Calculations on F₃Sb (space group No. 40) with HSE06+D3 yield a theoretical smallest valence-to-conduction band separation at the same k-point of 6.29 eV, a theoretical band gap including spin-orbit coupling of 5.69 eV, a density ρ of 4.57 g/cm^3 and a decomposition energy (negative if stable) of -82 meV atom⁻¹. Experiment gives it an optical gap of 4.3 eV (UV-vis-NIR absorption edge) and a density of 4.4 g/cm³ (298 K).
Calculations on Li₂MgSiTe₄ (space group No. 82) with HSE06+D3 yield a mean atomic volume of 28.5 Å3/atom.
With r2SCAN+rVV10, we obtain for mercury aluminum sulfide (HgAl₂S₄) (space group No. 227) a net magnetic moment μ of 0.00 μB/atom.
With r2SCAN+U, we obtain for the GeO₄W (1 1 0) surface (space group No. 65) (on: anion) an energy of adsorption Ead of H bound to an anion of -0.35 eV.
Calculations on Ca₈Mn₇O₄₈Si₁₇ (space group No. 1) with r2SCAN+U (remark: the magnetic order is undecided) yield a largest atom-resolved magnetic moment of 4.22 Bohr magnetons, a Js of 0.06 T and a ferromagnetic stabilization energy relative to the lowest competing magnetic order of -6.8 meV per magnetic atom.
With DFT (r2SCAN), we obtain for lanthanum platinum arsenide (La₂Pt₈As) (space group No. 38) a net magnetic moment μ of 0.00 μB/atom.
Calculations on magnesium telluride (MgTe₂) (space group No. 61) with r2SCAN+rVV10 yield a net magnetic moment μ of 0.00 μB/atom.
Calculations on AsBiSe₃ (space group No. 12) with r2SCAN+D4 yield a ΔHf of -0.25 eV/atom.
With DFT (r2SCAN), we obtain for the (001) surface of HfTi2Si6 (space group Cmcm) an electron work function of 4.48 eV.
Calculations on the (0001) surface of ScTi3N2 (space group P63/mmc) with DFT (r2SCAN) yield a surface formation energy of 2.29 J m⁻².
Calculations on KN₁₂Si₆TiW₂ (space group No. 189) with DFT (r2SCAN) yield a net magnetic moment μ of 0.00 μB/atom.
With DFT (r2SCAN), we obtain for magnesium zirconium nitride (MgZrN₂) (space group No. 160) a bulk elastic modulus of 175 GPa.
Calculations on Ti3Re2In2 (space group I4/mmm) with DFT (r2SCAN) yield a net magnetic moment μ of 0.00 μB/atom.
Calculations on a Sb-on-Te substitution (SbTe) in cesium neodymium telluride (CsNdTe₂) (space group No. 166) with r2SCAN+rVV10, against HSE06's band edges (remark: 4f levels left out) yield a dopant acceptor ionisation energy from the valence-band edge of 0.73 eV and an ionisation energy of the defect's deepest level with respect to the closer band edge of 0.73 eV.
With DFT (r2SCAN), we obtain for zirconium niobium carbide (ZrNbC₂) (space group No. 194) a ΔHf of -0.78 eV/atom.
Calculations on NaAlSe2 (space group Pna21) with DFT (r2SCAN) yield a bulk elastic modulus of 29 GPa.
With hybrid DFT (HSE06), we obtain for Bi₁₂O₂₄PtRuY₂ (space group No. 2) a theoretical energy gap of 2.14 eV.
With DFT (r2SCAN), we obtain for the C₆Nb₁₂Si₅Sn (0001) surface (space group No. 189) an electron work function of 4.71 eV.
With DFT (r2SCAN), we obtain for CGeHf₂ MAX phase a shear modulus μ of 103 GPa and a Young's modulus of elasticity of 257 GPa.
With r2SCAN+U, we obtain for Mg7MnO8 (space group Fm-3m) a ΔHf of -2.90 eV/atom.
Calculations on LaSbTe (space group No. 129) with r2SCAN+D4 yield a net magnetic moment μ of 0.00 μB/atom.
With RPBE, we obtain for NiPd₃Be₄ intermetallic (space group No. 123) (compare: mixture) a RPBE equilibrium volume of 10.98 Å3/atom and an E_form (GGA-RPBE) of -0.525 eV/atom.
Calculations on AsCsGe₅La₁₂O₁₃Zn₆ (space group No. 11) with DFT (r2SCAN) yield a largest {hkl} Wulff area fraction of 55 %, a Wulff shape elongation of 1.1 and a formation energy at a particle size of 5 nm of -2.263 eV/atom.
Calculations on lithium magnesium gallium selenide (Li₂MgGa₄Se₈) (space group No. 81) with r2SCAN+rVV10 yield a theoretical smallest valence-to-conduction band separation at the same k-point of 2.29 eV.
With DFT (r2SCAN), we obtain for Sc3Ni (space group Pnma) a net magnetic moment μ of 0.00 μB/atom.
With DFT (r2SCAN), we obtain for NiBe3 (space group Pm-3m) a net magnetic moment μ of 0.00 μB/atom.
With r2SCAN+rVV10, we obtain for AlGe2As (space group P2221) a shear modulus μ of 45 GPa and a Young's modulus of elasticity of 112 GPa.
Calculations on lithium yttrium zirconium oxide (LiYZr₁₁O₂₃) (space group No. 1) with DFT (r2SCAN) yield a ΔHf of -3.58 eV/atom.
With r2SCAN+rVV10, we obtain for the ordered Cs₀.₅K₀.₅Se (0 1 1) surface (space group No. 26) an electron affinity χ from a semilocal functional of 0.81 eV and an ionisation potential from a semi-local functional of 2.39 eV.
Calculations on B₂CaO₆Zr (space group No. 148) with DFT (r2SCAN) yield a mean atomic volume of 11.3 Å3/atom.
Calculations on a (1 1 2)-oriented surface of iron ruthenium germanide (FeRuGe₃) (space group No. 116) with PET-MAD, on structures that it relaxed and DFT didn't (remark: on (112), next to Fe) yield a H₂ dissociation barrier from the adsorbed state, with energies and relaxed structures from a machine-learned interatomic potential of 0.23 eV and an ETS for H₂ dissociation (relaxed and evaluated with an ML potential) of -0.66 eV.
With hybrid DFT (HSE06), we obtain for ZnAlPS (space group Pmc21) a theoretical energy gap of 3.08 eV.